DFT results

Task: estimate the PBEsol+DMFT result for the Hf-Nb-Ru compound HfNb<sub>3</sub>Ru<sub>2</sub> (P4/mmm).
Answer: largest screened d-shell local moment in the paramagnetic phase 0.150 μB, max. instantaneous d moment 1.741 μB and quasiparticle mass renormalization 1.147

Task: estimate the r2SCAN+D3(BJ) result for SbO<sub>2</sub>F (Cc).
Answer: volume 12 A^3/atom

Task: estimate the PET-MAD-S 1.6 (machine-learned potential) result for the Ru-Ag-Zn compound RuAgZn<sub>2</sub> (Fm-3m) (remark: without LO-TO splitting).
Answer: ω<sub>max</sub>(Γ) 193 cm⁻¹

Q: What does r2SCAN+SOC give for face-centered cubic gold (ε_[001] = -3%, uniaxial) (remark: doubtful: the k-mesh, or the interpolation on it, may be too coarse)?
A: The volume is 17 A^3/atom.
Experiment gives unstrained Au (Fm-3m) a volume of 16.88 Å³/atom (293 K, diffraction).

Task: estimate the PBEsol result for Mg<sub>2</sub>Zn<sub>2</sub>SSe<sub>3</sub> (R3m) (at the lattice parameters of Cd<sub>2</sub>Zn<sub>2</sub>SSe<sub>3</sub>) (remark: without LO-TO splitting).
Answer: ω<sub>max</sub>(Γ) 347 cm⁻¹

Task: estimate the HSE06 result for the yttrium copper arsenide YCuAs (P6<sub>3</sub>/mmc).
Answer: computed energy band gap 0.0 eV

Q: What does r2SCAN give for MgLa2Y (P4mm) (-1.6% biaxial strain in the (001) plane)?
A: The strain component in the direction normal to (001) is 2.547 %.

Task: estimate the MVS result for MgAg2SiS4 (P-42m).
Answer: harmonic average of the effective mass of holes over crystal directions 1.154 mₑ

Q: What does r2SCAN give for the Ti-Rh compound Ti<sub>5</sub>Rh<sub>3</sub> (Im-3m)?
A: The enthalpy of formation is -0.7 eV atom⁻¹.

Q: What does r2SCAN give for the scandium molybdenum nitride ScMoN<sub>3</sub> (Ama2)?
A: The enthalpy of formation is -1.0 eV atom⁻¹.

Task: estimate the PET-OMAD-S (machine-learned potential) result for In<sub>5</sub>P<sub>2</sub>As<sub>2</sub>Sb (I-4m2) (remark: without LO-TO splitting).
Answer: ω<sub>max</sub>(Γ) 303 cm⁻¹

Task: estimate the PBEsol result for HgZnSe2 (P63mc) (remark: doubtful).
Answer: c-axis component of the lattice thermal conductivity tensor at room temperature 1.227 W/m·K